forsterite (magnesium orthosilicate) (Pnma, No. 62) was studied in DFT-r2SCAN, where its volume per atom equals 10.3 Å^3/atom. Experimentally, it has a volume of 10.37 Å³/atom (295 K, diffraction).